First-principles data

Q: What does PBE give for ScGa2AlN4 (P-42m)?
A: The static dielectric constant is 11.3.

Task: estimate the PET-OMAD-S (machine-learned potential) result for β-brass (CuZn).
Answer: E$_{form}$ -0.11 eV atom⁻¹
Experimentally, CuZn (Pm-3m) has a formation enthalpy of -24.1 kJ/mol (ordered).

Q: What does PBE give for IrCo$_{2}$Ga$_{3}$ (P4/mmm, no. 123) (under 3 GPa)?
A: The electronic DOS in a window of about ±0.2 eV centered on the Fermi energy is 0.386 states/eV per atom, the electron spin polarization in an energy window around E$_{F}$ is 28.99 % and the maximum local spin moment is 0.334 μB.

Q: What does PBEsol give for CoGe$_{2}$ (Cmce, no. 64) (under 8 GPa)?
A: The longest Ge–X distance (X = first-shell neighbor) is 2.936 Å and the ΔV/V is -4.706 %.

Q: What does LDA give for PtS2 (P-3m1) (remark: without LO-TO splitting)?
A: The top zone-centre optical mode is 353 cm^-1.
Experiment gives PtS2 (P-3m1) a highest zone-centre phonon of 343 cm⁻¹ (film, Raman).

Task: estimate the PBEsol result for HfW$_{2}$Mo$_{3}$N$_{6}$ (P$\bar{3}$m1, no. 164) (under 6 GPa).
Answer: volume 10.0 Å³/atom

Task: estimate the LDA result for ScTiO$_{3}$ (R$\bar{3}$c, no. 167).
Answer: calculated band gap 0.00 eV

Task: estimate the PBE result for Ca$_{4}$In$_{2}$Mn$_{2}$O$_{11}$ (P4/mmm, no. 123) (remark: not the ground state).
Answer: mass density 4.677 g/cm³, average nearest-neighbor distance ⟨d$_{NN}$⟩ 2.076 Å, lattice constant a 5.626 Å, cell length c 7.580 Å and mean distance between the indium site and the 5 closest atoms 2.059 Å